Simulation summary

1. IrCo [C2/m]: MACE-MPA-0 (machine-learned potential) (remark: without LO-TO splitting) highest zone-center phonon 233 cm-1
2. hexagonal LaBr3: DFT-PBEsol (remark: without LO-TO splitting) highest zone-center phonon 156 cm-1
3. NiO [P42/mmc]: DFT-PBEsol (remark: without LO-TO splitting) highest zone-center phonon 672 cm-1 [measured: NiO (R-3m): highest zone-centre phonon = 398.6 cm⁻¹ (295 K, infrared reflectivity)]
4. ScAlO3 perovskite [Pnma], +2.4% biaxial strain in the (001) plane: DFT-PBE (remark: without LO-TO splitting) highest zone-center phonon 663 cm-1
5. full-Heusler VFe2Al, uniaxial strain ε = -3% along [001]: DFT (r2SCAN) (remark: without LO-TO splitting) highest zone-center phonon 420 cm-1
6. alpha-quartz SiO2 [P3121], +0.75% biaxial strain in the (0001) plane: DFT-PBEsol (remark: without LO-TO splitting) highest zone-center phonon 1143 cm-1 [measured: unstrained SiO2 (P3221): highest zone-centre phonon = 1157 cm⁻¹ (1.5 K, infrared reflectivity fit)]
7. Ti2ZrS6 [P-3m1]: PBE+D3(BJ) (remark: without LO-TO splitting) highest zone-center phonon 376 cm-1
8. Li2ZrWO6 [P4/m]: r²SCAN+rVV10 (remark: without LO-TO splitting) highest zone-center phonon 894 cm-1
9. hcp Mg, ε_biax = -2.4% in the (11-20) plane: MEAM (force field) (remark: without LO-TO splitting) highest zone-center phonon 269 cm-1 [measured: unstrained Mg (hcp, P63/mmc): highest zone-centre phonon = 7.23 THz (290 K, Γ3+ mode, from force-constant fit to measured phonon data)]
10. Ta3SeI7 [P63mc], 4 GPa: PET-MAD-S 1.6+D3(BJ) (machine-learned potential) (remark: without LO-TO splitting) highest zone-center phonon 292 cm-1
11. Ga2AlN2Sb [P3m1]: DFT-PBE (remark: without LO-TO splitting) highest zone-center phonon 633 cm-1
12. hcp Cu [P63/mmc], +2% biaxial strain in the (11-20) plane: DFT-PBEsol (remark: without LO-TO splitting) highest zone-center phonon 239 cm-1
13. CdZn3S2Se2 [P3m1], at 2 GPa: DFT-PBE (remark: without LO-TO splitting) highest zone-center phonon 316 cm-1
14. In3AlBi4 [P3m1]: DFT-PBEsol (remark: without LO-TO splitting) highest zone-center phonon 264 cm-1
15. Li5NCl2 [R-3m]: DFT-PBEsol (remark: without LO-TO splitting) highest zone-center phonon 654 cm-1
16. Mo2TiN3 [P2/m]: PET-OMAD-S (machine-learned potential) (remark: without LO-TO splitting) highest zone-center phonon 696 cm-1